Task: estimate the HSE06 hybrid DFT result for NaAuS2 in C2/m.
Answer: theoretical band gap 1.2 eV

Q: What does vdW-DF-cx give for LiNbTeO6 in P3?
A: The theoretical band gap is 2.2 eV.

Q: What does r²SCAN+rVV10 give for Ca3CrN3 in P63/m?
A: The theoretical band gap is 0.0 eV.

Task: estimate the HSE06 hybrid DFT result for NaPa3O8 in Cmmm, No. 65.
Answer: theoretical band gap 4.5 eV

Q: What does HSE06 hybrid DFT give for ordered InI0.5Br0.5 in Amm2, No. 38?
A: The theoretical band gap is 1.2 eV.

Q: What does DD-r²SCANH with spin-orbit coupling give for Al2UO6 in P-31m, No. 162?
A: The theoretical band gap is 3.4 eV.

Task: estimate the HSE06 hybrid DFT result for SrZn2As2 in P-3m1, No. 164.
Answer: theoretical band gap 1.2 eV

Task: estimate the r²SCAN+rVV10 result for BaSr2Ge2N2 in P2_1/m, No. 11.
Answer: theoretical band gap 0.0 eV

Q: What does HSE06 hybrid DFT give for Ca2SiC2 in Ibam, No. 72?
A: The theoretical band gap is 1.1 eV.

Task: estimate the HSE06 hybrid DFT result for LiSi2N3 in Cmc2_1, No. 36.
Answer: theoretical band gap 6.5 eV
Measurements on it find an optical gap of 6.4 eV (the energy of exciton creation, at an unstated temperature, by diffuse reflectance).

Task: estimate the HSE06 hybrid DFT result for tribarium tungstate in Fm-3m, No. 225.
Answer: theoretical band gap 4.1 eV

Q: What does HSE06 hybrid DFT give for Ge3Te2I2 in R-3m, No. 166?
A: The theoretical band gap is 1.1 eV.

Q: What does HSE06 hybrid DFT give for Rb2Ni3Se4 in Fmmm?
A: The theoretical band gap is 1.7 eV.

Task: estimate the r²SCAN+rVV10 result for ZrICl in Pm.
Answer: theoretical band gap 0.4 eV

Task: estimate the r2SCAN meta-GGA result for Na3V5O14 in P31m.
Answer: theoretical band gap 2.5 eV

Task: estimate the GW (G0W0@r²SCAN) result for Rb4MgZnO4 in I222.
Answer: theoretical band gap 4.7 eV

Task: estimate the DFT (PBEsol) result for ordered MgHf0.75Ti0.25Rh2 in Pm-3m, No. 221.
Answer: theoretical band gap 0.0 eV

Task: estimate the HSE06 hybrid DFT result for SrHgTi2O6 in P4_2/nmc, No. 137.
Answer: theoretical band gap 3.1 eV

Task: estimate the HSE06 hybrid DFT result for CaSn2As2 in P-3m1, No. 164.
Answer: theoretical band gap 0.0 eV

Task: estimate the HSE06 hybrid DFT result for SbTeI in C2/m.
Answer: theoretical band gap 1.2 eV
As measured, SbTeI (phase not stated) has an optical gap of 1.25 eV (along c, E parallel to c).

Task: estimate the an optimally tuned hybrid with spin-orbit coupling result for cesium silver bismuth bromide in Fm-3m, No. 225.
Answer: theoretical band gap 2.6 eV
In the lab, Cs2AgBiBr6 (Fm-3m) shows a band gap of 2.19 eV (elpasolite (double perovskite), powder, indirect).

Task: estimate the r²SCAN+rVV10 result for K4Ti3O6F4 in Fmm2, No. 42.
Answer: theoretical band gap 0.1 eV

Q: What does r2SCAN meta-GGA give for strontium carbide-II?
A: The theoretical band gap is 2.5 eV.

Task: estimate the r2SCAN meta-GGA result for Cr3As in Pm-3n, No. 223.
Answer: theoretical band gap 0.0 eV

Q: What does HSE06 hybrid DFT give for KZnSb in P63/mmc?
A: The theoretical band gap is 1.3 eV.

Q: What does r2SCAN meta-GGA give for Bi4Re2O13 in P2_1, No. 4?
A: The theoretical band gap is 3.1 eV.

Q: What does DD-r²SCANH with spin-orbit coupling give for LiSr4B3N6 in Im-3m?
A: The theoretical band gap is 4.2 eV.

Task: estimate the HSE06 hybrid DFT result for SrTa2O6 in P4/mmm.
Answer: theoretical band gap 3.6 eV
When SrTa2O6 (Pnma) is measured, the band gap is 4.4 eV (powder, diffuse-reflection absorption spectroscopy).

Q: What does DFT (PBE) give for YAu2Sn in Fm-3m?
A: The theoretical band gap is 0.0 eV.

Task: estimate the HSE06 hybrid DFT result for RbZn4As3 in P4/mmm, No. 123.
Answer: theoretical band gap 0.7 eV
When it is measured, the band gap is 0.58 eV (polycrystal, Arrhenius fit of intrinsic resistivity above 595 K).

Task: estimate the r2SCAN meta-GGA result for Li3YSb2 in P-3m1, No. 164.
Answer: theoretical band gap 0.1 eV

Task: estimate the r²SCAN+rVV10 result for lithium aluminate in P4/nmm, No. 129.
Answer: theoretical band gap 4.7 eV